DFT results

At the r2SCAN level, Ni2Te in Cmcm (+1.5% biaxial strain in the (010) plane, other dimensions held) shows a mean density of states in a window of roughly ±0.2 eV centred on E$_{F}$ of 1.085 states/eV per atom. At the EAM (force field) level, Zr4PtCu in I422 shows an atomic volume of 19.6 Å³/atom. According to r2SCAN, the tantalum vanadium carbide TaV$_{2}$C$_{2}$ in R$\bar{3}$m, #166 (with the lattice vectors of HfV$_{2}$C$_{2}$) has a mean density of states in a window of roughly ±0.2 eV centred on E$_{F}$ of 0.552 states/eV per atom. According to PBEsol, Lu4C3 in I-43d has a calculated band gap of 0.36 eV. At the PBEsol level, Lu$_{2}$Se$_{3}$ (lutetium sesquiselenide) in P2$_{1}$/m, #11 shows a lowest Γ-point phonon frequency excluding acoustic modes (imaginary reported as negative) of 57.79 cm⁻¹. According to HSE06, ZrSiC$_{2}$ in P6$_{3}$mc, #186 has a calculated min. direct gap of 1.262 eV. As measured, PbCl2 (Pnma) has a band gap of 4.86 eV (probably a direct gap, at an unstated temperature, from optical spectra, on microcrystals embedded in NaCl). According to PBEsol, cotunnite (plumbous chloride) in Pnma, #62 has a calculated min. direct gap of 3.846 eV. According to CHGNet 0.3.0 (machine-learned potential), CoPd$_{3}$ intermetallic in P4/mmm, #123 (remark: without LO-TO splitting) has an ω$_{max}$(Γ) of 157 cm⁻¹.